Formula & Space group & System & expt. & Theory & Remark & Calculated direct band gap [eV] \\
\hline
NaBS2 & P21/c & +2.25% biaxial strain in the (001) plane & - & HSE06@PBE & - & 3.229 \\
monoclinic Sn$_{2}$Ge$_{3}$SiN$_{8}$ & No. 5 & biaxial ε$_{∥}$ = +1.2%, (001) plane & - & GGA-PBE & - & 1.066 \\
ReVS4 & - & 2D form, +2% in-plane biaxial strain & - & r²SCAN & - & 1.248 \\
trigonal K$_{3}$NaTe$_{2}$O$_{6}$ & No. 147 & - & - & HSE & - & 5.098 \\
trigonal Al$_{2}$BN$_{3}$ & No. 156 & external pressure of 2 GPa & - & r²SCAN & - & 5.135 \\
tetragonal SrAgSF & No. 129 & -3.6% axial strain along [001] at fixed cross-section & - & HSE06@PBE & - & 2.479 \\
LaScB2O6 & R-3 & +1.5% uniaxial strain along [11-20] & - & GGA-PBEsol & - & 4.665 \\
tetragonal Cs$_{2}$Pb$_{2}$Cl$_{3}$Br$_{3}$ & No. 115 & external pressure of 1 GPa & CsPbBr1.5Cl1.5 (alloy, Pnma) at ambient pressure: band gap 2.72 eV & HSE & - & 2.166 \\
calcite-type NaNO$_{3}$ & - & - & - & HSE06@PBE & - & 5.398 \\
monoclinic ordered GeSe$_{0.5}$Te$_{0.5}$ & No. 8 & under +1.2% shear between [100] and [010] & - & PBEsol+SOC & doubtful: a label or description may not fit the structure that was computed & 0.563 \\
monoclinic SbS$_{2}$ & No. 15 & - & - & HSE06@PBE & - & 1.235 \\
PbTiO2S & P4mm & - & - & HSE & - & 2.342 \\
rhombohedral LiAgTa$_{2}$O$_{6}$ & No. 146 & - & - & r²SCAN0 & - & 4.657 \\
Li2BiAsCl12 & P-1 & - & - & HSE06@PBE & - & 1.511 \\
orthorhombic Tl$_{2}$Ga$_{2}$SeTe$_{3}$ & No. 42 & biaxial ε$_{∥}$ = +2%, (100) plane & - & HSE & - & 0.797 \\
γ-Si3N4 & Fd-3m & - & band gap 4.8 eV (cubic spinel, powder, soft X-ray absorption and emission spectroscopy) & r²SCAN & - & 4.026 \\
2H delafossite CuInO$_{2}$ & - & biaxial ε$_{∥}$ = -3.6%, (0001) plane & - & GW (G0W0 from PBE) & - & 1.973 \\
trigonal PbZnSSe & No. 156 & - & - & GGA-PBEsol & - & 0.433 \\
TiO2 & P42/mnm & on the lattice of HfO2 & unstrained TiO2 (anatase, I41/amd): smallest direct gap 3.5 eV & r²SCAN & - & 1.861 \\
cubic ordered Mg$_{0.75}$Zn$_{0.25}$O & No. 221 & - & - & revPBE+U+D4 & - & 3.548 \\
cubic ordered Sn$_{0.5}$Si$_{0.5}$O$_{2}$ & No. 216 & - & - & B3LYP & - & 4.867 \\
cubic perovskite SrTiO$_{3}$ & - & biaxial ε$_{∥}$ = -1%, (111) plane & unstrained SrTiO3 (cubic perovskite, Pm-3m): smallest direct gap 3.77 eV (single crystal, 300 K, spectroscopic ellipsometry) & HSE & - & 3.526 \\
2H-WSe2 & P63/mmc & +1% uniaxial strain along [11-20] & unstrained WSe2 (P63/mmc): smallest direct gap 1.62 eV (300 K, piezoreflectance) & vdW-DF-cx & - & 1.511 \\
K2PtCl6-type Rb$_{2}$TiCl$_{6}$ & - & - & - & RPBE & - & 2.229 \\
Li3Sb & Fm-3m & +2.4% biaxial strain in the (111) plane, other dimensions held & Li3Sb (Fm-3m): smallest direct gap 3.1 eV (film, optical) & GGA-PBE & - & 1.915 \\
Hf$_{3}$S$_{4}$Se$_{2}$ & - & two-dimensional (2D) nanosheet & - & PBE0@PBE & - & 2.698 \\
OsSb2 & Pnnm & -1% uniaxial strain along [100] & - & HSE06@PBE & - & 1.331 \\
AsCd$_2$I & - & freestanding sheet, on the lattice of Cd2AsBr & - & GGA-PBE & - & 0.247 \\
GeSi2N4 & Imma & +1.6% biaxial strain in the (001) plane & - & GGA-PBE & - & 1.875 \\
In2Ga5P7 & R3m & -0.75% biaxial strain in the (0001) plane & - & GGA-PBE & - & 0.828 \\
Sr2ZnMoO6 & Fm-3m & -3% biaxial strain in the (110) plane, other dimensions held & - & GGA-PBE & - & 2.223 \\
orthorhombic GeO$_{2}$ & No. 20 & +2% biaxial strain parallel to (001), zero out-of-plane strain & unstrained GeO2 (rutile, P42/mnm): band gap 4.68 eV & HSE06@PBE & - & 5.298 \\